DFT results

We ran r2SCAN meta-GGA on tantalum niobium vanadium nitride (TaNb4VN6) (P-6) (+2% [1-100] uniaxial strain) and found that its electronic DOS in a window of about ±0.4 eV centered on the Fermi energy is 0.193 states/eV per atom, its elastic strain energy is 5.397 meV atom⁻¹ and its uniaxial stress (tension positive) is 7.984 GPa.

We ran PET-MAD-S 1.6 (machine-learned potential) on yttrium indium nitride (YIn4N5) (I4/m) ((001) plane strained biaxially by -1.5%) and found that its average volume per atom is 12.8 Å3/atom.

We ran PBE+D3 on orthorhombic magnesium germanium nitride (Pna21) (+3% (100) biaxial strain, out-of-plane dimension fixed) and found that its calculated band gap is 2.08 eV. When MgGeN2 (Pna21) is measured, the band gap is 4.28 eV (film, optical transmittance).

We ran DFT (PBEsol) on Ni3CuIn2 intermetallic (P-6m2) (at a pressure of 3 GPa) and found that its volumetric strain is -1.896 %.

When ordered Sn0.5Ge0.5O2 (P2/c) is calculated with DFT (PBEsol) (remark: without LO-TO splitting), the highest-frequency Γ mode without LO–TO splitting is 756 cm^-1.

When tungsten mononitride (P63/mmc) is calculated with DFT (PBEsol), the ΔHf is -0.40 eV/atom. As measured, WN (phase not stated) has a formation enthalpy of -24 kJ/mol.

We ran CHGNet 0.3.0 (machine-learned potential) on TiBiFe2O6 (R3) and found that its C44 is 29.15 GPa, its Poisson's ratio from the Hill-averaged bulk and shear moduli is 0.360, its polycrystalline longitudinal sound velocity is 4.954 km/s, its aggregate shear-wave velocity VS is 2.316 km/s and its θD from the mean sound velocity is 337.8 K.

When Pd2Ni2AuIn5 intermetallic (Pm) ((001) plane strained biaxially by -1%) is calculated with DFT (PBE), the calculated band gap is 0.00 eV.

When MgHgS2 (R3m) is calculated with revPBE+D3(BJ), the hole effective mass (harmonic mean over directions) is 0.336 m_e.

When Cu3Al2 intermetallic (C2/m) is calculated with DFT (PBEsol), the smallest first-neighbour distance of copper is 2.524 Å and the longest Cu–neighbour distance in the first coordination sphere is 3.309 Å.

When zinc-blende gallium nitride (F-43m) is calculated with DFT (PBE), the compression modulus is 172 GPa. Experimentally, GaN (wurtzite, P63mc) has a bulk modulus of 203 GPa.

When cadmium mercury zinc telluride (CdHgZnTe3) (Imm2) ((001) plane strained biaxially by -3%) is calculated with DFT (PBEsol), the average volume per atom is 31.2 Å3/atom.